Simulation summary

According to DFT (r2SCAN), Li at the Mg position (next to 6 Ga and 6 Mg) in Mg2Ga (P-62m, #189) (1/24 substitution) has a density of states within about 0.4 eV of the Fermi energy of 0.364 states/eV per atom.
At the PBEsol+DMFT level, BiMnSe3 (P2_1/m, #11) shows a long-time d-shell moment in the paramagnet (maximum over sites) of 3.350 μB and a maximum instantaneous local moment of a d shell of 3.567 μB.
At the WC level, Bi at the Sc position in CrB-type ScSi (25% Bi substitution) shows a density of states within about 0.4 eV of the Fermi energy of 0.520 states/eV per atom.
According to BEEF-vdW, a neutral Ir-on-Ti antisite (site 2 of 2) in Ti2Ir2Co2ZnAl (P-4m2, #115) (simulation box of 32 atoms) has a density of states within about 0.4 eV of the Fermi energy of 0.498 states/eV per atom, a spin polarization around the Fermi energy of 31.89 %, a net spin magnetisation per cell of 5.23 μB and a max. atomic spin moment ms of 0.939 μB.
According to r²SCAN+SOC, a ScZrGa4(010) slab (Imm2, #44) (film thickness 13.1 Å) has a theoretical bandgap energy of 0.00 eV.
According to DFT (r2SCAN), neutral C at an interstitial site in Y8GeSe3S3 (R-3m, #166) (30-atom host supercell, chemical potentials taken from the elemental phases) has a defect formation energy of -1.28 eV.
At the DFT-PBEsol level, ullmannite-type IrSbSe shows a formation energy of -0.47 eV per atom.
According to DFT (r2SCAN), PtPd2Ag6 (C2/m, #12) has a cell length a of 8.981 Å, a lattice parameter b of 4.050 Å, a lattice parameter c of 8.552 Å and a ∠(a, c) of the conventional cell of 108.3 deg.
At the DFT (r2SCAN) level, VFeNiZn3 (I4/mmm, #139) (remark: doubtful) shows a density of states within about 0.4 eV of the Fermi energy of 0.620 states/eV per atom, a spin polarization around the Fermi energy of -35.73 %, a max. atomic spin moment ms of 2.800 μB and a ΔE_mix vs. P4/mmm VNi2Zn3 and P4/mmm VFe2Zn3 of 22.05 meV/atom.
According to rVV10, NbWS3Se (P21/m) has a lowest zone-center optical phonon frequency (negative if imaginary) of 20.41 cm-1.
According to DFT-PBEsol, Mo at the Co position in Co2AlSi2 (P-3m1, #164) (8.33% Mo substitution) has a density of states within about 0.4 eV of the Fermi energy of 0.410 states/eV per atom.
At the HSEsol level, Hg substituting for Li (site 3 of 4) in Li4CuCl5 (R3m) (1 in 16) shows a theoretical largest eigenvalue gap in the neighborhood of the Fermi level of 2.117 eV, a theoretical E_LUMO − E_HOMO of 0.708 eV, a net spin magnetisation per cell of 0.996 μB and a max. atomic spin moment ms of 0.286 μB.
According to DFT (r2SCAN), the (10-10) surface of Sr3RhIn3Sn2 (P-62m) (13.3 Å film) has a theoretical bandgap energy of 0.00 eV.
At the DFT (LDA) level, a sheet of NbS2 (R-3m) (1 layer) (remark: doubtful: it includes the strain energy of another functional's geometry) shows a formation energy of -1.14 eV per atom.
At the TM level, Bi substituting for Sb in HgSb2 (P-3m1) (5.56% Bi) shows a density of states within about 0.4 eV of the Fermi energy of 0.350 states/eV per atom.
At the vdW-DF3-opt1 level, Cd2HgSeTe2 (P3m1, #156) shows a formation energy of -0.30 eV per atom.
According to optB88-vdW, BaMgCu2 (P63/mmc) has a density of states within about 0.2 eV of the Fermi energy of 0.584 states/eV per atom.
According to DFT (r2SCAN), an AuAg(11-20) slab (P-6m2, #187) (film thickness 4.3 Å) has a mean NN distance of 2.821 Å, a slab thickness d between the centres of the outermost atoms of 2.825 Å and a minimum atomic pair distance r_min of 2.786 Å.
At the hybrid DFT (HSE06) level, Zr6RuIn2 (P-62m, #189) shows a density of states within about 0.4 eV of the Fermi energy of 0.839 states/eV per atom, a polycrystalline shear modulus in the Voigt-Reuss-Hill approximation of 41.39 GPa, an aggregate Young's modulus Y (VRH) of 109.7 GPa, an elastic stiffness coefficient c11 of 153.7 GPa, an elastic stiffness coefficient c12 of 94.57 GPa and an elastic stiffness coefficient c13 of 69.73 GPa.
According to r²SCAN+SOC, a Cs5F4Cl(100) slab (C2/m, #12) (film thickness 12.5 Å) has an ionisation energy of 4.81 eV.
At the PET-OMAD-S (machine-learned potential) level, Pd3Sn4 (C2/m, #12) shows an average volume per atom of 20.7 A^3/atom.
According to OFR2, ZrNbW4 (F-43m) has a density of states within about 0.4 eV of the Fermi energy of 0.587 states/eV per atom.
According to PET-OMAD-S (machine-learned potential), a neutral Si-on-Ge antisite in Zr2Ti2GeSi (P4mm) (24-atom cell, from the pure elements) has a defect formation energy of -0.07 eV.
At the rVV10 level, a neutral Pt vacancy (site 2 of 2) in TiPt3Se8 (P-3m1) (36-atom cell, from the pure elements) shows a defect formation energy of 3.00 eV.
According to DFT-PBEsol, Ta2CrFe (Fm-3m, #225) has a cell length a of 6.070 Å.
At the DFT (LDA) level, the (11-20) surface of Cd2HgSSe2 (P3m1) (10.6 Å film) shows an EA of 4.72 eV.
According to DFT-PBEsol, MnCuZn6 (P4/mmm, #123) has a density of states within about 0.4 eV of the Fermi energy of 0.362 states/eV per atom, a spin polarization around the Fermi energy of -24.29 % and a max. atomic spin moment ms of 3.001 μB.
According to LDA+U, Hf at the Mo position in wolframite-type MgMoO4 (1/4 substitution) has a theoretical largest eigenvalue gap in the neighborhood of the Fermi level of 2.632 eV and a theoretical E_LUMO − E_HOMO of 0.100 eV. As measured, MgMoO4 (C2/m) has an optical gap of 4.97 eV (the energy at which the edge's Urbach tails converge, from 100 to 500 K, by optical absorption, on a single crystal).
At the hybrid DFT (HSE06) level, the (11-20) surface of SrLaTeSe (R3m) (11.0 Å film) shows a density of states within about 0.2 eV of the Fermi energy of 0.394 states/eV per atom.
According to DFT (r2SCAN), a RbAgO2(100) slab (Cmcm, #63) (film thickness 4.6 Å) has an EA of 2.16 eV.
According to DFT-PBEsol, BaMg2Sb2 (P-3m1, #164) has an average volume per atom of 31.6 A^3/atom. Experimentally, it has a volume of 31.92 Å³/atom (diffraction).
According to DFT (r2SCAN), a neutral vacant S site (site 2 of 2) in ordered PbS0.75Se0.25 (R-3m, #166) (simulation box of 32 atoms) has a theoretical E_LUMO − E_HOMO of 0.168 eV.